First-principles data

| compound | symmetry | theory | calculated energy band gap [eV] | measured |
|---|---|---|---|---|
| Ag2WS4 | I-42m | r2SCAN | 1.47 | - |
| CsBa2I4Cl | I4/mcm | HSE06 | 4.51 | - |
| TaRbB6O12 | R-3c | HSE06 | 6.56 | - |
| Ca(OH)2 | R-3m | HSE06 | 5.90 | - |
| ZnTiB2O6 | R-3 | HSE06 | 4.47 | - |
| PSCl | P21/c | HSE06+D3 | 3.48 | - |
| TiSc2O5 | Cmcm | GW (G0W0 from r2SCAN) | 5.41 | - |
| SrO | P63/mmc | HSE06 | 4.67 | SrO (Fm-3m): band gap = 5.8 eV |
| Cs2Se3 | Imm2 | HSE06 | 1.84 | - |
| KRb2Ge3Cl9 | P3c1 | HSE06 | 4.02 | - |
| Ga2Li2TeSe3 | C2 | HSE06 | 2.99 | - |
| RbH | Pm-3m | HSE06 | 3.32 | RbH (Fm-3m): optical gap = 4.91 eV (at an unstated temperature, by optical transmission) |
| RbGeBr3 | R3m | an optimally tuned hybrid with spin-orbit coupling | 1.75 | RbGeBr3 (perovskite): band gap = 2.74 eV |
| Zr3O3N2 | Cmcm | r2SCAN | 3.26 | - |
| PbAgF3 | R3c | HSE06 | 4.32 | - |
| Mo2TaBiS6 | C2/m | optB86b-vdW | 0.00 | - |